| compound | symmetry | case | method | remark | result | measured |
|---|---|---|---|---|---|---|
| Al$_3$In$_2$GaP$_3$As$_3$ | Cm | - | DFT (PBEsol) | doubtful | static dielectric constant 13 | - |
| ScGeBi$_3$Te$_7$ | P3m1 | neutral Te vacancy defect ($\mathrm{Vac_{Te}}$) (site 7 of 7), 36-atom host supercell, chemical potentials taken from the elemental phases | SevenNet-0 (machine-learned potential) | doubtful: it includes the strain energy of another functional's geometry | formation energy 1.8 eV | - |
| trigonal Te | P3121 | (0001) surface, 8.0 Å film | DFT (PBE) | - | surface energy 0.5 J/m² | - |
| Ti2Mo2CN | I-4m2 | - | DFT (PBEsol) | - | density of states within about 0.2 eV of the Fermi level 0.795 states/eV per atom | - |
| Al$_8$AsPSb$_6$ | Amm2 | - | r2SCAN meta-GGA | - | theoretical band gap 1.0 eV | - |
| In$_2$AlAsSb$_2$ | Cm | - | revPBE | - | theoretical band gap 0.0 eV | - |
| 3R-WS$_2$ | - | sheet, 2-layer slab | PBE0@PBE | doubtful | ionization potential 5.8 eV | WS2 (R3m): ionisation energy = 5.74 eV (film, 1 layer) |
| Mg$_4$SnGeSi$_2$N$_8$ | P1 | - | DFT-LDA | doubtful: it includes the strain energy of another functional's geometry | formation energy -1.1 eV per atom | - |
| LuGaB$_4$ | Cmmm | - | DFT (PBEsol) | - | elastic Debye temperature 562.1 K | - |
| NbMoN$_2$ | P$\bar{6}$m2 | (11$\bar{2}$0) face, 4.3-Å-thick slab | DFT (PBEsol) | - | density of states within about 0.2 eV of the Fermi level 0.733 states/eV per atom | - |
| In5P4As | R3m | - | r2SCAN meta-GGA | - | mean electron effective mass 0.06 electron masses | - |
| Nb$_5$VN$_6$ | P$\bar{6}$ | - | SCAN | - | volume 11 Å³ per atom | - |
| Si$_3$CGe$_2$ | I$\bar{4}$m2 | Si-site Al ($\mathrm{Al_{Si}}$) (next to 4 Ge), 6.67% Al-doped | DFT (PBEsol) | - | density of states within about 0.4 eV of the Fermi level 0.194 states/eV per atom | - |
| Mg3Cd5Se2Te6 | R3m | neutral Se vacancy (next to 4 Cd), 48-atom cell, from the pure elements | r2SCAN+D3(BJ) | doubtful: it includes the strain energy of another functional's geometry | formation energy 2.9 eV | - |
| Ge$_5$Si$_9$ | R3m | Ge-site As ($\mathrm{As_{Ge}}$) (site 4 of 5), sublattice concentration 1/15 | DFT (PBEsol) | - | substitution energy 0.5 eV | - |
| delta-MoN | P6$_3$mc | Mo-site W ($\mathrm{W_{Mo}}$) (site 2 of 2), sublattice concentration 1/16 | r2SCAN+SOC | doubtful: it includes the strain energy of another functional's geometry | substitution energy 0.5 eV | - |